DFT results

Formula  Symmetry  System  expt.  Method  Remark  Result
Na$_{3}$TiF$_{8}$  Cmcm  -  -  PBE  -  E$_{form}$ -2.80 eV atom⁻¹
HfTa$_{2}$C$_{2}$Si  P-3m1  under an applied pressure of 5 GPa  -  PBEsol  -  volume 13.0 Å3/atom
AlB3N4  Pmm2  -  -  rev-vdW-DF2  doubtful  hole conductivity effective mass (directional harmonic mean) 1.104 m_0
BiSbS3  Immm  -  -  r2SCAN  -  density of states N(E) averaged over approximately E$_{F}$ ± 0.2 eV 0.257 states/eV per atom
MgLa$_{6}$Al  P4/mmm  +3% uniaxial deformation along [001]  -  r2SCAN+D3(BJ)-ATM  -  density of states N(E) averaged over approximately E$_{F}$ ± 0.2 eV 1.280 states/eV per atom; E$_{strain}$ 3.596 meV per atom; uniaxial normal stress (compression negative) 1.221 GPa
MgSnCSe  R3m  [11-20] axis strained by -2.4%, remaining dimensions unchanged  -  PBEsol  -  ⟨d$_{NN}$⟩ 2.236 Å; shortest Sn–neighbor distance in the first coordination shell 2.013 Å; distance from tin to the furthest atom in its first coordination sphere 2.013 Å
hexagonal lanthanum oxysulfide  -  +0.75% isotropic strain within the (0001) plane  -  RPBE  without LO-TO splitting  highest optical phonon frequency at Γ 390 1/cm
LiBiS$_{3}$  R-3c  -  -  PBEsol  -  density of states N(E) averaged over approximately E$_{F}$ ± 0.2 eV 0.735 states/eV per atom
ordered In$_{0.5}$GaAl$_{0.5}$O$_{3}$  Cm  -2% uniaxial deformation along [100]  -  PBE  -  distance from aluminum to the furthest atom in its first coordination sphere 2.096 Å; ⟨ε$_{⊥}$⟩ 0.573 %
Fe$_{3}$Ga  Fm-3m  at the lattice parameters of Fe$_{3}$Si  unstrained Fe3Ga (Fm-3m): ordered moment = 2.5 μB (for Fe)  MS2  -  density of states N(E) averaged over approximately E$_{F}$ ± 0.2 eV 0.808 states/eV per atom; mean Fermi velocity ⟨v$_{F}$⟩ 2.810 10⁵ m/s; spin polarization near E$_{F}$ -28.64 %; highest spin moment of any atom 2.235 Bohr magnetons
ordered Rb$_{0.5}$Na$_{0.5}$HO  Pm  +3% isotropic strain within the (001) plane  -  SevenNet-0 (machine-learned potential)  without LO-TO splitting  highest optical phonon frequency at Γ 3761 1/cm
ordered Sr$_{0.5}$Ca$_{0.5}$TiO$_{3}$  I-42m  -  -  r2SCAN  doubtful  conduction-band effective mass 0.85 m_0
Si3C5  -  sheet  -  PBEsol+D3(BJ)  doubtful  ionization energy 4.81 eV
BiAl3O6  R3, #146  -  -  PBEsol  -  calculated band gap E$_{g}$ 2.61 eV
Ti$_{6}$GaSn  P-6m2  -  -  PET-OMat-S (machine-learned potential)  -  volume 17.3 Å3/atom
MgZr$_{2}$O$_{5}$  Cmcm  +1.5% equibiaxial strain in (001), other strain components zero  -  PBE  doubtful  hole conductivity effective mass (directional harmonic mean) 1.117 m_0